DFT results

Hf2SnSiO8 [I-4m2], (001)-plane biaxial strain: +3%, cell clamped out of plane
functional: LAK
hole effective mass (harmonic mean over directions): 3.887 m_0
total energy per atom referenced to zero strain: 26.42 meV atom⁻¹
direction-averaged in-plane stress σip (positive for tension): 11.77 GPa

HfZr [R-3m]
functional: PET-OMat-S (machine-learned potential)
enthalpy of formation: 0.1 eV per atom

FeB [Pnma], -1% (010) biaxial strain
functional: PBEsol
cell parameter a: 5.266 Å
unit-cell edge length b: 2.975 Å
c-axis lattice parameter: 3.919 Å
density ρ: 7.210 g/cm3
average nearest-neighbour interatomic distance: 1.950 Å
shortest center-to-vertex distance in the Fe coordination polyhedron: 2.096 Å
experimental value: FeB (Pnma): a = 5.502, b = 2.948, c = 4.06 Å (300 K, diffraction, on the paper's own axes); unstrained FeB (Pnma): density 6.75 g/cm³

Sb2S3 [C2/m], -4.5% [100] uniaxial strain, lateral dimensions fixed
functional: PBE+D3(BJ)
remark: doubtful
hole effective mass (harmonic mean over directions): 0.305 m_0

InN, +1.2% [0001]/[1-100] shear strain
functional: PBEsol
remark: without LO-TO splitting
highest-frequency Γ mode without LO–TO splitting: 560 cm⁻¹
experimental value: InN (F-43m): highest zone-centre phonon 457 cm⁻¹ (film, Raman scattering)

ZrTi3N4 [Cmmm], uniaxial strain ∥ [100]: +2%
functional: r²SCAN
cell parameter a: 6.277 Å
unit-cell edge length b: 12.21 Å
c-axis lattice parameter: 4.333 Å
density ρ: 5.820 g/cm3
average nearest-neighbour interatomic distance: 2.143 Å
shortest center-to-vertex distance in the Zr coordination polyhedron: 2.167 Å

epsilon-TiH2 [I4/mmm], (001)-plane biaxial strain: +1.6%, cell clamped out of plane
functional: LDA
DOS within ~0.2 eV of EF: 0.377 states/eV per atom
average band velocity magnitude at EF: 2.543 10⁵ m/s

Mn3Sn [I4/mmm], +1.2% biaxial strain in the (001) plane
functional: PBE
DOS within ~0.2 eV of EF: 0.599 states/eV per atom
average band velocity magnitude at EF: 2.699 10⁵ m/s
spin polarization P close to the Fermi level: -67.08 %
max. atomic spin moment ms: 3.149 μ_B
experimental value: unstrained Mn3Sn (P63/mmc): ordered moment 2.54 μB (single crystal, for Mn, single-crystal neutron diffraction at 300 K)